DFT results

When LiTl2AgTe2 (P-4m2) (gap: HSE06, wavelength: 589, thickness: 500) is calculated with r2SCAN+rVV10 with independent particles and HSE06's gap, where absorption reaches 1 per μm (remark: by direct transitions alone, 0.85 eV above the indirect gap), the photon energy at which the absorption coefficient reaches 1 μm⁻¹ is 1.89 eV.
We ran r2SCAN+rVV10 on MgZnB<sub>2</sub>O<sub>5</sub> (P-1) and found that its theoretical energy gap is 5.00 eV.
We ran r2SCAN on YOF (Imma) and found that its theoretical energy gap is 3.93 eV. As measured, YOF (R-3m) has a band gap of 7.2 eV (powder).
When La2Rh9Ga6 (P6/mmm) is calculated with r2SCAN, the volume per atom is 18.4 Å3/atom.
We ran HSE06 on CsLaHf<sub>2</sub>S<sub>6</sub> (P-31m) and found that its theoretical energy gap is 2.95 eV.
When MnIn<sub>2</sub>GaO<sub>6</sub> (P-6m2) is calculated with r2SCAN, the site magnetic moment (max.) is 3.07 Bohr magnetons, the absolute DOS spin polarization at E<sub>F</sub> is 0.0 % and the ferromagnetic stabilization energy relative to the lowest competing magnetic order is -72.9 meV per magnetic atom.
When cubic double perovskite Cs<sub>2</sub>AgSbI<sub>6</sub> is calculated with r2SCAN, the volume per atom is 43.6 Å3/atom.
When PbZrO4 (P2/c) is calculated with r2SCAN, the E<sub>f</sub> is -2.32 eV per atom.
When Cs<sub>2</sub>AgRhCl<sub>6</sub> (P-3m1) is calculated with HSE06, the theoretical energy gap is 2.78 eV.
We ran r2SCAN0 on clinoenstatite (MgSiO3) (P21/c) and found that its theoretical energy gap is 8.11 eV. In the lab, MgSiO3 (enstatite, Pbca) shows a band gap of 8.8 eV (300 K, normal-incidence specular reflectance).
We ran PBE0 on ScF<sub>3</sub> (P6/mmm) and found that its E<sub>f</sub> is -4.19 eV per atom. When ScF3 (Pm-3m) is measured, the formation enthalpy is -1629.2 kJ/mol (298 K).
We ran r2SCAN on HfTaCo<sub>2</sub>H<sub>6</sub> (Amm2) and found that its theoretical energy gap is 0.00 eV.
When BaPdSe (P6<sub>3</sub>/mmc) is calculated with PBE, the total magnetic moment per atom is 0.00 μ_B/atom.
When LuAlB<sub>2</sub>O<sub>6</sub> (C2/c) is calculated with PBE, the crystal density is 6.11 g/cm3, the signed distance to the hull of all other phases (positive above) is 46 meV per atom and the cohesive energy is 6.72 eV per atom.
We ran LDA on Ir<sub>2</sub>BeSi (Fm-3m) and found that its crystal density is 15.14 g/cm3 and its DOS at the Fermi level is 0.29 per eV per atom.
We ran DD-r2SCANH on LiClO<sub>4</sub> (F-43m) and found that its bandgap difference (lowest direct − fundamental, DD-r2SCANH) is 0.00 eV.
We ran r2SCAN on ZnW2O4 (Fd-3m) and found that its site magnetic moment (max.) is 0.73 Bohr magnetons, its μ<sub>0M</sub> is 0.00 T, its absolute DOS spin polarization at E<sub>F</sub> is 0.0 % and its ferromagnetic stabilization energy relative to the lowest competing magnetic order is -97 meV per magnetic atom.
When La<sub>2</sub>CrO<sub>2</sub>Br<sub>4</sub> (P2<sub>1</sub>/m) is calculated with r2SCAN+U, the total magnetic moment per atom is 0.00 μ_B/atom.
We ran r2SCAN+D4 on CH3PCl3 (P1) and found that its volume per atom is 18.9 Å3/atom.
When Ba2CdReO6 (Fm-3m) is calculated with r2SCAN, the volume per atom is 14.5 Å3/atom.
When Cs3Rb3Ta2Te10 (P-62m) is calculated with r2SCAN+rVV10, the total magnetic moment per atom is 0.00 μ_B/atom.
When CaB<sub>3</sub>C (P4/mbm) is calculated with r2SCAN, the volume per atom is 9.4 Å3/atom.
We ran PET-OMat, by classical dynamics on CoNi14In7 (Amm2) (temperature: 800) and found that its linear thermal expansivity α averaged over 300–800 K in MD with a foundation potential is 16.8 ppm/K.
When 3R-WS2 (R3m) is calculated with r2SCAN+D4, the E<sub>exf</sub> is 20.1 meV/Å², the IP of the freestanding monolayer is 5.93 eV, the net sheet magnetisation of a free-standing layer is 0 μB per nm², the theoretical minimum vertical gap of the isolated monolayer minus its band gap is 0.00 eV and the theoretical bulk-to-monolayer band-gap widening is 0.75 eV.